Simulation summary

compound; symmetry; system; theory; remark; result; experiment
HfNbW₂C₃; No. 160; neutral vacant W site (6-fold site), 28 atoms per supercell, pure elements as reference; r2SCAN meta-GGA; -; E_form 2.73 eV; -
TiPtSe₂Te₂; No. 6; Bi incorporated on the Te sublattice (next to 1 Pt and 2 Ti), on 1 of 8 sublattice sites; DFT-LDA; -; electronic density of states near the Fermi level (within about 0.4 eV) 0.339 states/eV per atom; -
TiOsP; No. 157; neutral vacant Ti site, 27 atoms per supercell, pure elements as reference; DFT (PBEsol); -; E_form 2.20 eV; -
zinc blende boron phosphide; -; Hg incorporated on the B sublattice, on 1 of 27 sublattice sites; HSE06 hybrid DFT; -; "calculated maximum gap around the Fermi energy 1.075 eV; calculated highest occupied to lowest unoccupied eigenvalue gap 0.000 eV"; undoped BP (F-43m): band gap = 2.0 eV (300 K)
PtCuO₂(110) surface; No. 53; film thickness 6.6 Å; r2SCAN meta-GGA; -; work function φ 5.08 eV; -
ordered Cd₀.₅Hg₀.₅S; No. 160; As incorporated on the S sublattice (next to 3 Cd and 1 Hg), on 1 of 14 sublattice sites; DFT-LDA; doubtful: it includes the strain energy of another functional's geometry; ΔE_sub 2.09 eV; -
MoRe₃S₄Te₄; No. 160; -; r2SCAN meta-GGA; -; "unit-cell parameter a 7.138 angstrom; c 17.86 angstrom"; -
ordered Ga₀.₅Al₀.₅P₀.₅Sb₀.₅; No. 160; Ge incorporated on the P sublattice, on 1 of 7 sublattice sites; DFT (PBEsol); -; "unit-cell parameter a 4.075 angstrom; c 20.40 angstrom; average of the 4 shortest interatomic distances from the doping site 2.457 angstrom; change in average atomic volume 0.564 %"; -
BiSbS3; Cm; sheet, 2 layers; PET-OMat-S+D3(BJ) (machine-learned potential); -; cleavage energy 0.32 J/m2; -
HfCoNiSi2; I-4m2; neutral Hf vacancy, 25-atom cell; DFT (PBE); -; "mean outward relaxation of the nearest neighbours around the defect -0.002 angstrom; maximum atomic displacement in the host lattice 0.068 angstrom"; -
lead; -; (0001)-oriented slab, approximately 15 Å thick, with Sn on the outermost Pb sites; DFT (PBE); -; "mean distance to the closest neighbouring atom 3.388 angstrom; distance from a substituted site to the nearest host atom in the film 3.359 angstrom"; -
CaBi₂; No. 63; -; DFT (PBE); -; ΔH_f -0.55 eV/atom; -
WCrSi₄(100) surface; No. 12; film thickness 11.5 Å; DFT (PBE); doubtful; electronic density of states near the Fermi level (within about 0.2 eV) 0.542 states/eV per atom; -
Cs₂LiVS₄; No. 70; -; MACE-MPA-0 (machine-learned potential); -; average volume per atom 33.0 Å3/atom; volume = 29.98 Å³/atom (diffraction)
NbSi2C3; P3m1; -; DFT (PBEsol); -; bulk modulus 209 GPa; -
platinum(II) sulfide(101) surface; No. 131; film thickness 9.0 Å; DFT (PBEsol); -; calculated lowest direct bandgap 0.615 eV; bulk PtS (tetragonal, B17, P42/mmc): optical gap = 0.8 eV (polycrystal)